First-principles data

HSEsol run on Mn3Cr2V4 (space group P-3m1), (10-11) surface plane, 12.6 Å thick finished: near-Fermi-level density of states (DOS, window half-width ≈ 0.2 eV) = 0.406 states/eV per atom
TASK run on Rb2LiCrI6 (space group P-3m1) finished: m_h* (harmonic average over directions) = 1.125 m_e, maximum site-projected spin moment = 3.530 μB
OFR2 run on NbTa2CrC4 (space group R3m), point defect W_Nb, 1-in-4 replacement (remark: doubtful: it includes the strain energy of another functional's geometry) finished: ΔE_sub = 1.64 eV
HSE06 hybrid DFT run on SrCaSe3S (space group Aem2) finished: heat of formation = -1.45 eV per atom
HSE06 hybrid DFT run on Mn2SSe2 (space group R-3m) (remark: doubtful: it includes the strain energy of another functional's geometry) finished: heat of formation = -0.71 eV per atom
MACE-MPA-0 (machine-learned potential) run on GaFeZr4 (space group P4/mcc) finished: V/N = 19.7 Å³ per atom
HSE06 hybrid DFT run on Cd2BaCs2Se4 (space group C2/m), (010) surface plane, 8.9 Å thick finished: calculated smallest direct gap = 1.963 eV
SOGGA run on InCaClBr2 (space group Cmcm), (100) surface plane, 8.5 Å thick (remark: doubtful: it includes the strain energy of another functional's geometry) finished: E_surf = 0.28 J m-2
HSE06 hybrid DFT run on GaAu3Mg4 (space group P4/mmm), (110) surface plane, 11.6 Å thick finished: calculated band gap = 0.00 eV
r2SCAN meta-GGA run on Pd2TiZr, (110) film, thickness: approx. 13 Å, indexing: ordered cell finished: WF = 3.88 eV
SOGGA run on Pt9Hf2Sc (space group P4/mmm), neutral point defect V_Hf, relative to the pure elements, supercell of 24 atoms (remark: doubtful: it includes the strain energy of another functional's geometry) finished: ΔE_f = 6.25 eV
TM run on Hg5Se2Te3 (space group I-4m2), (100) surface, 9.0 Å film finished: conduction band minimum below the vacuum level = 4.39 eV
DFT (PBEsol) run on SnRuCe (space group C2/m), (010) surface plane, 9.5 Å thick finished: near-Fermi-level density of states (DOS, window half-width ≈ 0.2 eV) = 1.276 states/eV per atom
HSE06 hybrid DFT run on Zn2AuBaGe (space group I4mm), neutral point defect V_Ba, relative to the pure elements, supercell of 25 atoms (remark: doubtful: it includes the strain energy of another functional's geometry) finished: ΔE_f = 3.24 eV
HSE03 run on ScZrSnC (space group P-6m2), (11-20) surface, 8.3 Å film finished: near-Fermi-level density of states (DOS, window half-width ≈ 0.2 eV) = 0.493 states/eV per atom
r2SCAN meta-GGA run on Ta2ScBa3O9 (space group P-3m1) finished: near-Fermi-level density of states (DOS, window half-width ≈ 0.4 eV) = 0.196 states/eV per atom
TM run on wolframite-type indium orthovanadate (space group P2/c), point defect Zn_In, 1-in-4 replacement (remark: doubtful: it includes the strain energy of another functional's geometry) finished: ΔE_sub = 2.45 eV
r2SCAN+SOC run on Ga6AgLa (space group P4/mmm), neutral point defect V_Ag, relative to the pure elements, supercell of 32 atoms (remark: doubtful: it includes the strain energy of another functional's geometry) finished: ΔE_f = 0.34 eV
PET-MAD-S 1.6 (machine-learned potential) run on PdNb (space group C2/m), (100) surface plane, 18.1 Å thick finished: E_surf = 2.07 J m-2
r2SCAN+SOC run on BiSn2Au3 (space group P21/m), (010) surface plane, 8.4 Å thick finished: near-Fermi-level density of states (DOS, window half-width ≈ 0.2 eV) = 0.401 states/eV per atom
r2SCAN meta-GGA run on ZrHfGe2O8 (space group Pm), neutral point defect Zr_Hf, relative to the pure elements, supercell of 48 atoms (remark: doubtful: the cell isn't fully relaxed) finished: ΔE_f = 0.30 eV
PET-MAD-S 1.6 (machine-learned potential) run on AlW5Ta6 (space group C2/m), neutral point defect V_Ta (next to 1 Al, 6 Ta and 7 W), relative to the pure elements, supercell of 24 atoms finished: ΔE_f = 4.28 eV
r2SCAN+rVV10 run on GaIrTiMg (space group F-43m) finished: calculated largest spacing between adjacent energy levels near the Fermi level = 1.256 eV, calculated ε(lowest unoccupied) − ε(highest occupied) = 1.256 eV
HSE06 hybrid DFT run on Ru2PtNiAl4 (space group P4/mmm), Li substituting for Ni, 1 in 4 (remark: doubtful: it includes the strain energy of another functional's geometry) finished: ΔE_sub = 1.04 eV
PET-OMat-S (machine-learned potential) run on Gd2SCl4 (space group C2/c), neutral point defect Cl_S, relative to the pure elements, supercell of 28 atoms finished: ΔE_f = -0.65 eV
mBEEF run on Sn2AuPtSr, (100) film, ≈9-Å-thick layer with the outermost Sn substituted by Ge, indices in the ordered crystal's lattice basis finished: WF = 4.14 eV
r2SCAN meta-GGA run on Rb5H3Cl2 (space group C2/m), (100) surface, 12.5 Å film finished: E_surf = 0.30 J m-2
rMS-RPBEl run on Zr3HfS4Se4 (space group P3), point defect As_S (next to 1 Hf and 2 Zr), 1-in-12 replacement (remark: doubtful: it includes the strain energy of another functional's geometry) finished: ΔE_sub = 2.54 eV
HSE06+D3 run on V2Pd3S8 (space group P-3m1), sheet, N = 2 layers finished: ionisation energy = 7.44 eV
B1WC run on stannite copper cadmium germanium selenide (space group I-42m), point defect Mn_Cd, 1-in-4 replacement finished: calculated largest spacing between adjacent energy levels near the Fermi level = 0.742 eV, calculated ε(lowest unoccupied) − ε(highest occupied) = 0.742 eV, net magnetic moment of the simulation cell (spin only) = 4.999 μB, maximum site-projected spin moment = 4.408 μB [measured: undoped Cu2CdGeSe4 (tetragonal stannite, I-42m): band gap = 1.2 eV (single crystal, 300 K, optical absorption)]
r2SCAN meta-GGA run on Al8Ca3Ba (space group Cm), neutral point defect V_Al (site 1 of 6), 36-site supercell finished: near-Fermi-level density of states (DOS, window half-width ≈ 0.4 eV) = 0.468 states/eV per atom
DFT (PBEsol) run on PuH3 (plutonium(III) hydride) (space group P-3m1), point defect Y_Pu, 1-in-12 replacement finished: ΔE_sub = -1.02 eV